First-principles data

Formula & Symmetry & System & Theory & Calculated minimum direct energy gap [eV] & experiment \\
\hline
LiO$_{4}$I & I4$_{1}$/a & - & revPBE & 2.436 & - \\
wurtzite MgSe & - & [0001], [11$\bar{2}$0] shear strain component = +1.8% & GW (G₀W₀@PBE) & 4.126 & unstrained MgSe (zincblende, F-43m): band gap = 4.0 eV \\
Na$_{2}$TiCl$_{6}$ & Fm$\bar{3}$m & - & LAK & 2.501 & - \\
cubic BaZrO3 & Pm-3m & - & r²SCAN & 4.013 & smallest direct gap = 4.89 eV (cubic perovskite, UV-visible transmittance) \\
TaNbO$_{5}$ & Pmn2$_{1}$ & (001) plane strained biaxially by -1.5% & HSE06@PBE & 4.554 & - \\
hexagonal ZnSe & - & - & HSE & 2.767 & band gap = 2.8 eV (wurtzite, 300 K, direct) \\
ordered WSe$_{1.5}$Te$_{0.5}$ & - & sheet, +3% in-plane uniaxial strain perpendicular to the shortest lattice vector, other dimensions fixed & HSE06@PBE & 1.899 & - \\
tetragonal rutile SnO$_{2}$ & - & (110) plane strained biaxially by +2% & HSEsol & 2.332 & unstrained SnO2 (rutile, P42/mnm): band gap = 3.54 eV (298 K, direct) \\
Cd$_{2}$SnO$_{4}$ & Fd$\bar{3}$m & - & PBE0@PBE & 2.193 & - \\
TiO$_{2}$ & Pnma & - & HSE03 & 4.707 & TiO2 (anatase, I41/amd): smallest direct gap = 3.5 eV \\
rock-salt AlN & - & (111) plane strained biaxially by +0.8% & HSE & 7.047 & AlN (F-43m): smallest direct gap = 5.93 eV (film, spectroscopic ellipsometry) \\
SiO$_{2}$ & I4$_{1}$/amd & - & HSE & 8.960 & SiO2 (P42/mnm): optical gap = 8.75 eV (single crystal, 290 K, optical absorption threshold) \\
Na$_{2}$GeO$_{3}$ & Cmc2$_{1}$ & (001) plane strained biaxially by +3% & r²SCAN & 3.863 & - \\
ScGaMgO$_{4}$ & R3m & - & GGA-PBEsol & 3.278 & - \\
PtSe$_{2}$ & - & sheet & HSE & 2.194 & - \\
Al2B2N3As & Pmm2 & at 2 GPa & HSE06@PBE & 1.681 & - \\
CeOSe & F-43m & - & GGA-PBEsol & 1.071 & - \\
ordered AlP$_{0.5}$As$_{0.5}$ & P3m1 & [0001], [1$\bar{1}$00] shear strain component = +3.6% & HSE & 2.660 & - \\
Cs2FI & R-3m & at 3 GPa & PBE0@PBE & 5.492 & - \\
SrZnTe$_{2}$ & P3m1 & P = 0.5 GPa & GLLB-SC & 1.618 & - \\
Pb3HfTi2O9 & Cmmm & - & PBE0 & 4.124 & - \\
CaTiO$_{3}$ & Pm$\bar{3}$m & constrained to the PbTiO$_{3}$ lattice & B3LYP & 4.102 & unstrained CaTiO3 (orthorhombic perovskite, Pnma): smallest direct gap = 3.5 eV (Gamma-Gamma, approximate) \\
ordered Ba$_{0.5}$Sr$_{0.5}$ZrO$_{3}$ & Amm2 & (100) plane strained biaxially by -1.5% & GGA-PBEsol & 3.406 & - \\
CaCdPI & Pmm2 & P = 1 GPa & GGA-PBEsol & 1.639 & - \\